Mg<sub>3</sub>LiS<sub>3</sub>Cl (No. 123)
functional: DFT-r2SCAN
heat of formation: -1.8 eV/atom

Na2SiO3 (Cmc21)
functional: DFT-r2SCAN
volume per atom: 13 A^3/atom
observed: volume = 12.58 Å³/atom (diffraction)